formula & symmetry & case & experiment & method & remark & result \\
\hline
cubic LiRuCd2 & Fm-3m & - & - & DFT (PBE) & doubtful & DOS near EF (about ±0.2 eV) 0.580 states/eV per atom \\
La2TiFeO6 & P4/mmm & - & - & DFT (PBEsol) & - & DOS near EF (about ±0.2 eV) 0.395 states/eV per atom; DOS spin polarization near EF -59.56 %; largest single-site spin moment (m_max) 1.658 μB \\
orthorhombic CoNiSi2 & Pmc21 & -2.4% biaxial strain in (001), no Poisson relaxation & - & DFT (PBEsol) & - & DOS near EF (about ±0.2 eV) 0.325 states/eV per atom; E_strained − E_unstrained 19.01 meV per atom; mean in-plane normal stress in the tension-positive convention -11.35 GPa \\
orthorhombic MoAg & Cmmm & - & - & r2SCAN meta-GGA & - & DOS near EF (about ±0.2 eV) 0.639 states/eV per atom; mean carrier speed at the Fermi energy 6.107 10⁵ m/s \\
rhombohedral Pb2Si3C3Sn2 & R3m & - & - & r2SCAN+rVV10 & - & DOS near EF (about ±0.2 eV) 0.289 states/eV per atom \\
rhombohedral HgSbSe2 & R-3m & same cell size and shape as HgSbS2 & - & rVV10 & - & DOS near EF (about ±0.2 eV) 0.467 states/eV per atom; mean carrier speed at the Fermi energy 7.283 10⁵ m/s \\
Fe2AlB2 MAB phase & - & -1.6% (001) biaxial strain & unstrained Fe2AlB2 (Cmmm): ordered moment 1.19 μB (powder, for Fe, 2 K, saturation magnetization per Fe atom) & DFT (PBE) & - & DOS near EF (about ±0.2 eV) 0.353 states/eV per atom; DOS spin polarization near EF 1.76 %; largest single-site spin moment (m_max) 1.386 μB; E_strained − E_unstrained 6.627 meV per atom; mean in-plane normal stress in the tension-positive convention -7.543 GPa \\
orthorhombic ordered Ta0.5Nb0.5N & Pmm2 & - & - & WC & - & DOS near EF (about ±0.2 eV) 0.066 states/eV per atom \\
murashkoite (FeP) & - & - & ordered moment 0.4 μB (for Fe, roughly, by neutron diffraction) & r2SCAN meta-GGA & not the ground state & DOS near EF (about ±0.2 eV) 0.271 states/eV per atom; DOS spin polarization near EF -31.64 %; largest single-site spin moment (m_max) 0.523 μB \\
Ni2SeS & P-6m2 & - & - & DFT (PBEsol) & - & DOS near EF (about ±0.2 eV) 0.653 states/eV per atom; mean carrier speed at the Fermi energy 3.499 10⁵ m/s \\
WN & P63mc & -2.4% biaxial strain in the (10-10) plane & - & DFT (PBE) & - & DOS near EF (about ±0.2 eV) 0.615 states/eV per atom; mean carrier speed at the Fermi energy 4.104 10⁵ m/s \\
orthorhombic Cu2SeBr2 & Pmmm & same cell size and shape as Cu2SBr2 & - & r2SCAN+D4 & - & DOS near EF (about ±0.2 eV) 0.780 states/eV per atom \\